Within PBE+U, Na2MnGe2Se6 in I4/mcm, No. 140 is found to have a formation energy of -0.7 eV/atom.

BeTe in F-43m was studied in MS2, where its volume equals 22 Å³/atom.

Within B3LYP, ZrGeTe4 in Cmc21 (remark: it relaxed far from the starting structure) is found to have a volume of 58 Å³/atom. In the lab, ZrGeTe4 (Cmc21) shows a volume of 29.04 Å³/atom (150 K, diffraction).

δ-AlO(OH) in Pmn21, No. 31 was studied in optB86b-vdW, where its isotropic shear modulus equals 142 GPa, its isotropic Young's modulus equals 333 GPa, its isotropic Poisson's ratio equals 0.170, its elastic constant C11 equals 408 GPa, its elastic constant C12 equals 71.3 GPa and its elastic constant C13 equals 93.7 GPa. As measured, AlO(OH) (Pmn21) has a shear modulus of 145.2 GPa (single crystal, Brillouin scattering).

1T-CrTe2 was studied in PBE+D3 (remark: D3 may have made this false), where its magnetic moment equals 0.8 μB/atom. As measured, CrTe2 (P-3m1) has a saturation moment per atom of 0.7 μB (magnetisation).

BaFeSi4O10 in P4/ncc was studied in vdW-DF3-opt2, where its spin moment of Fe equals 3.31 μB.

Heusler Ni2TiGa in Fm-3m, No. 225 was studied in PBEsol, where its spin moment of Ni equals 0.00 μB and its spin moment of Ti equals 0.00 μB.

Within r²SCANh, chalcopyrite CuGaS2 (at the r²SCAN equilibrium geometry) is found to have a theoretical band gap of 2.0 eV. Experiment gives it a band gap of 2.43 eV (chalcopyrite, 300 K).

Within r²SCAN+rVV10, CuAl2O4 (copper aluminum oxide) in Fd-3m, No. 227 (remark: in its own antiferromagnetic order) is found to have a magnetic moment of 0.0 μB/atom.

Within revPBE, NaCeP2Se6 in P21/c, No. 14 is found to have a magnetic moment of 0.1 μB/atom.

Within PBE0, WOF4 in P-1, No. 2 (remark: it relaxed far from the starting structure) is found to have a volume of 19 Å³/atom. When WOF4 (C2/m) is measured, the volume is 14.86 Å³/atom (diffraction).

rocksalt NaCl was studied in vdW-DF3-opt2 (remark: without LO-TO splitting), where its highest zone-center phonon equals 175 cm-1. Experimentally, NaCl (Fm-3m) has a highest zone-centre phonon of 164 cm⁻¹ (film, far-infrared transmission).

Within BLYP, ilmenite (FeTiO3) is found to have a volume of 11 Å³/atom. When it is measured, the volume is 10.53 Å³/atom (diffraction).

corundum-type Mg4Ta2O9 was studied in r2SCAN, where its theoretical band gap equals 4.8 eV.

double perovskite Cs2NaFeCl6 in Fm-3m, No. 225 was studied in PBEsol, harmonic, on the crystal relaxed again in that (remark: without LO-TO splitting), where its highest zone-center phonon equals 285 cm-1. As measured, Cs2NaFeCl6 (Fm-3m) has a highest zone-centre phonon of 299.7 cm⁻¹ (single crystal, 110 K, polarised Raman scattering).

Within PBE+D3, Ba2NiWO6 (barium nickel tungsten oxide) in Fm-3m, No. 225 is found to have a longitudinal speed of sound of 5.44 km/s, a transverse speed of sound of 3.01 km/s and a Debye temperature of 421 K.

Os in P63/mmc was studied in PBE0, where its volume equals 14 Å³/atom. As measured, it has a volume of 13.98 Å³/atom (diffraction).

Within HSE06, KYbSiS4 in P21, No. 4 (remark: in its own antiferromagnetic order) is found to have a magnetic moment of 0.0 μB/atom.

Within revPBE+D3, α-Ta2C in P-3m1, No. 164 is found to have a lattice constant a of 3.087 Å and a lattice constant c of 4.910 Å. When Ta2C (P-3m1) is measured, a = 3.105, c = 4.944 Å (hcp).

Within vdW-DF3-opt2, wurtzite BeO (remark: without LO-TO splitting) is found to have a highest zone-center phonon of 878 cm-1. In the lab, it shows a highest zone-centre phonon of 1097 cm⁻¹ (bromellite, Raman).

Ba2YInTe5 (barium yttrium indium telluride) in Cmc21, No. 36 (structure relaxed with r2SCAN+rVV10) was studied in DD-RSH-CAM with spin-orbit coupling, where its theoretical band gap equals 1.4 eV. Experiment gives it a band gap of 1.36 eV (powder, diffuse reflectance).

Within rVV10, olivine LiNiPO4 is found to have a theoretical least direct gap of 1.62 eV. As measured, it has an optical gap of 5.1 eV (powder, main absorption edge in diffuse reflectance).

Within SCAN, cubic NbC is found to have a magnetic moment of 0.0 μB/atom.

α-Co in P63/mmc, No. 194 was studied in AM05, where its lattice constant a equals 2.455 Å and its lattice constant c equals 3.963 Å. In the lab, it shows a = 2.507, c = 4.07 Å (hcp, 298 K, average of several determinations).

Within PBEsol, ThSi2-type BaGe2 in I41/amd, No. 141 is found to have a formation energy of -0.6 eV/atom.

B2 RuGa in Pm-3m was studied in LDA, where its magnetic moment equals 0.0 μB/atom.

Within RPBE, pyrite-type RuSe2 is found to have a formation energy of -0.3 eV/atom. Experiment gives it a formation enthalpy of -161.5 kJ/mol (pyrite type, 298 K).

Within r²SCAN+rVV10, corrected for spin-orbit coupling, wolframite-type MgWO4 in P2/c is found to have a formation energy of -2.7 eV/atom. In the lab, it shows a formation enthalpy of -345.2 kcal/mol (298 K).

Within r²SCANh, BiCuOSe in P4/nmm is found to have a volume of 17 Å³/atom.

CsSmGeSe4 in P212121, No. 19 was studied in vdW-DF3-opt2 (remark: 4f levels left out), where its theoretical least direct gap equals 1.56 eV. Experimentally, it has a band gap of 2.2 eV.

CsCl-type TmZn was studied in PBEsol, where its bulk modulus equals 73 GPa. In experiments on TmZn (Pm-3m), the bulk modulus is 70.7 GPa (300 K).

Within DD-r²SCANH with spin-orbit coupling, spinel CdIn2S4 (at the r²SCAN equilibrium geometry) is found to have a theoretical band gap of 2.7 eV. Experiment gives CdIn2S4 (Fd-3m) a band gap of 2.28 eV (300 K, indirect, absorption).